vdW-DF-cx predicts that N2TaV (No. 187) has a volume of 9.7 Å³/atom. DFT-LDA gives AgAl2Ti (No. 123) a volume of 15.3 Å³/atom. WC predicts that CTa2 (No. 162) (remark: doubtful: it includes the strain energy of another functional's geometry) has a formation energy of -0.61 eV/atom. In the lab, CTa2 (P-3m1) shows a formation enthalpy of -0.71985 eV/atom (298.15 K). EAM (force field) predicts that TaW6 (No. 12) (ε_biax = -3.6% in the (001) plane) has a volume of 15.5 Å³/atom. DFT (PBE) predicts that rock-salt NTi has a density of states at the Fermi level of 0.432 states/eV per atom, a mean Fermi velocity of 6.998 10⁵ m/s, a shear modulus (Hill average) of 189.8 GPa, a Young's modulus (Hill average) of 464.0 GPa, an elastic constant C11 of 585.3 GPa and an elastic constant C12 of 125.7 GPa. When it is measured, the shear modulus is 176.2 GPa, the Young's modulus is 350 GPa, the C11 is 631 GPa (cubic) and the C12 is 171 GPa (cubic). DFT (PBEsol) gives beta-AuTi3 (ε_biax = -1% in the (001) plane) a volume of 15.7 Å³/atom. Measurements on unstrained AuTi3 (Pm-3n) find a volume of 16.54 Å³/atom (diffraction). HSE03 gives CoNi2O6W (No. 146) (under 6 GPa) a net magnetic moment of 0.30 μB/atom. r2SCAN meta-GGA predicts that Au2SnTe4Zn (No. 121) (shear strain of +2.25% between the [110] and [001] directions) has a density of states at the Fermi level of 0.137 states/eV per atom. DFT (PBEsol) predicts that CSn3 (No. 6) has a formation energy of 0.52 eV/atom. SevenNet-l3i5 (machine-learned potential) predicts that a 2D sheet of ordered W0.5Mo0.5Te2 (biaxial strain ε_∥ = +1%) has an energy relative to the unstrained cell of 2.235 meV/atom and a mean in-plane stress, positive in tension of 0.956 N/m. DFT (PBE) predicts that KS2Y (No. 166) (+3% (0001) biaxial strain, out-of-plane dimension fixed) has a static dielectric constant of 14.2. PET-OMat-S (machine-learned potential) predicts that PSbScTa (No. 187) has a formation energy of -0.75 eV/atom.